We ran HSE06 on Sc4AlN5 [C2/m] and found that its computed E_g is 1.28 eV.

We ran HSE03 on the (11-20) face of rhombohedral CdHgSSe [#160] (8.5 Å thick film) and found that its computed E_g is 1.70 eV.

When the (10-10) face of rhombohedral CaMgS2 [#166] (4.5 Å thick film) is calculated with PBE+D3, the computed E_g is 2.26 eV.

When AlGa2As3 [P3m1] is calculated with rev-vdW-DF2, the computed E_g is 0.67 eV.

When an isolated sheet of hexagonal NbSeTe [#186] (5L) is calculated with LDA, the computed E_g is 0.00 eV.

We ran HSE06 on an isolated sheet of ZnTiO2Cl2 and found that its computed E_g is 3.49 eV.

When the (11-20) face of rhombohedral WRu [#166] (8.3 Å thick film) is calculated with PBE, the computed E_g is 0.00 eV. As measured, bulk WRu (phase not stated) has a band gap of 0 eV (a metal, no gap).

We ran PBEsol on the (110) face of antifluorite lithium telluride (11.5 Å thick film) and found that its computed E_g is 2.53 eV.

When an isolated sheet of monoclinic ordered Hf0.5Zr0.5Se2 [#12] (1-layer) is calculated with PBE+D3(BJ), the computed E_g is 0.39 eV.

We ran PBE on the (001) face of monoclinic BaHgPb [#12] (18.3 Å thick film) and found that its computed E_g is 0.00 eV.

When orthorhombic ordered Sn0.5Si0.5O2 [#20] is calculated with HSE06@PBE, the computed E_g is 4.93 eV.

We ran PBE0@PBE on tetragonal Zr2GeSiO8 [#82] and found that its computed E_g is 6.96 eV.

When orthorhombic Mg2BeB2O6 [#34] is calculated with HSE06@PBE, the computed E_g is 7.73 eV.

When Li2AlGaO4 [C2221] is calculated with PBE, the computed E_g is 3.84 eV.

We ran PBEsol on the (10-10) face of wurtzite silicon carbide (slab thickness 10.7 Å, H-passivated) and found that its computed E_g is 2.58 eV. In the lab, bulk SiC (2H, P63mc) shows a band gap of 3.3 eV.

When an isolated sheet of triclinic Cd3Br4Cl2 [#2] (1-layer) is calculated with HSE06@PBE, the computed E_g is 4.60 eV.

We ran PBEsol on tetragonal In3AsP2 [#99] and found that its computed E_g is 0.00 eV.

We ran PBE0@PBE on rhombohedral CsO3Cl [#160] and found that its computed E_g is 7.77 eV.

We ran HSE06@PBE on akimotoite (magnesium metasilicate) [#148] and found that its computed E_g is 7.69 eV. Experimentally, MgSiO3 (enstatite, Pbca) has a band gap of 8.8 eV (300 K, normal-incidence specular reflectance).

We ran PBEsol on monoclinic ScCu3In2O6 [#12] and found that its computed E_g is 1.09 eV.

We ran PBE on the (100) face of tetragonal YFe2Si2 [#139] (9.8 Å thick film) (remark: doubtful) and found that its computed E_g is 0.00 eV.

When monoclinic Li3Zn2SbO6 [#12] is calculated with PBE, the computed E_g is 2.45 eV.

We ran PBEsol on the (111) surface of Au3Zn [Pm-3m] (4.6 Å film) and found that its computed E_g is 0.00 eV.

We ran B3PW91 on B1 lead selenide and found that its computed E_g is 1.28 eV. As measured, PbSe (Fm-3m) has a band gap of 0.27 eV (cubic, 300 K).

When a (110)-cut slab of thallium iodide (around 15 angstroms thick, outermost thallium swapped out for rubidium) is calculated with HSE06@PBE, the computed E_g is 2.40 eV.

When cubic Y3TlZnAs4 [#215] is calculated with rev-vdW-DF2, the computed E_g is 0.93 eV.

When monoclinic W4Te3SSe4 [#6] is calculated with rev-vdW-DF2, the computed E_g is 0.82 eV.

When tetragonal LiAgCl2 [#123] is calculated with PBE, the computed E_g is 1.35 eV.

When the (001) face of orthorhombic CuTaS3 [#62] (5.8 Å thick film) is calculated with HSE06, the computed E_g is 1.30 eV. As measured, CuTaS3 (Pnma) has an optical gap of 1.0 eV (roughly, at an unstated temperature, by diffuse reflectance, on a powder).

When an isolated sheet of monoclinic WSSe [#8] (3L) is calculated with HSE06@PBE, the computed E_g is 1.56 eV. As measured, WSSe (P3m1) has an optical gap of 1.84 eV (film, 1 layer, photoluminescence band centre).

We ran PBEsol on monoclinic ordered AlP0.4As0.6 [#8] and found that its computed E_g is 1.30 eV.

When the (001) surface of Mg3Ru2 [P4132] (3.5 Å film) is calculated with LDA, the computed E_g is 0.00 eV.